Simulation summary

At the rVV10 level, the Br_Te defect in SnSiTe (space group P4/nmm) (1 in 8) (remark: doubtful) shows a substitutional energy of -1.3 eV.
At the DFT (PBEsol) level, ordered Al₀.₂₅Ga₀.₇₅N (space group P4̄3m) shows a Vickers hardness H_V from an empirical formula of 16.44 GPa, a speed of sound (longitudinal, polycrystalline) of 7.865 km/s, an aggregate shear-wave velocity V_S of 4.472 km/s and a θ_D from the mean sound velocity of 662.7 K.
At the DFT (PBEsol) level, the neutral Liᵢ defect in antifluorite Mg₂Ge (24-atom cell) shows a calculated energy separation between the highest filled and lowest empty states of 0.000 eV.
According to DFT (PBEsol), a thin film exposing the (0001) face of Si₃N₄ (about 7 Å thick, with Sb for the outermost N) has an IP of 5.2 eV.
According to DFT (PBEsol), a thin film exposing the (001) face of Ag (about 10 Å thick, with In for the outermost Ag) has a DOS within ~0.2 eV of E_F of 0.413 states/eV per atom.
According to MACE-MPA-0 (machine-learned potential), TiNiSi₄ (space group P4/mmm) (remark: without LO-TO splitting) has a highest-frequency Γ mode without LO–TO splitting of 344 cm^-1.
In experiments on In2Si2O7 (C2/m), the volume is 11.89 Å³/atom (300 K, diffraction). At the SevenNet-0+D3(BJ) (machine-learned potential) level, pyrochlore-type In₂Si₂O₇ shows an atomic volume of 10 A^3/atom.
At the rSCAN level, the (001) facet of rock-salt LuBi (18.4 Å film) (remark: doubtful: it includes the strain energy of another functional's geometry) shows a surface energy per unit area of 0.5 J m⁻².
At the DFT (PBEsol) level, the (100) surface of RhCuAl4 (space group I422) (9.0 Å film) shows a surface energy per unit area of 1.7 J m⁻².
According to DFT (r2SCAN), the (112̄0) facet of delafossite CuInO₂ (8.4 Å film) has an IP of 4.5 eV.
At the DFT (LDA) level, the Mg_Ag defect (site 2 of 2) in Ag₃Cu₃N₂ (space group P4̄m2) (1 in 12) (remark: doubtful: it includes the strain energy of another functional's geometry) shows a substitutional energy of -1.3 eV.
According to BLYP, the (11-20) surface of ScAlN2 (space group R-3m) (9.1 Å film) has a conduction band minimum below the vacuum level of 2.4 eV.